Simulation summary

Formula; Space group; System; measured; Functional; Average volume per atom [A^3/atom]
Hg4Te7Zn3; R3m, rhombohedral; ordering with R3m symmetry, 14% of pairs unlike; -; r2SCAN meta-GGA; 32
FePd; R-3m; -; -; rMS-RPBEl; 14
BiCsInK; R3m, rhombohedral; P = 1.5 GPa; -; r2SCAN meta-GGA; 40
La3Y3Pd8; R3; -; -; r2SCAN meta-GGA; 22
F6NiRu; P312, trigonal; -; -; r2SCAN meta-GGA; 12
uranium diantimonide; P4/nmm, tetragonal; -; volume 26.59 Å³/atom (diffraction); DFT (PBEsol); 26
Ba2BiHfO6; R-3, rhombohedral; -; -; SevenNet-l3i5 (machine-learned potential); 16
tungsten(IV) sulfide; P-6m2, hexagonal; P = 3 GPa; WS2 (R3m) at ambient pressure: volume 17.74 Å³/atom (diffraction); rVV10; 19
diniobium pentoxide; Pmma, orthorhombic; -; Nb2O5 (C2/c): volume 11.91 Å³/atom (diffraction); PET-OMat-S (machine-learned potential); 13
Zr6ZnSb2; P-62m; -; -; PET-OMat-S (machine-learned potential); 22
Pb3Se2Te2Zn; R3m, rhombohedral; -; -; GFN1-xTB (tight binding); 27
Ge3As2Sb; C2/m; -; -; r2SCAN+D3(BJ); 25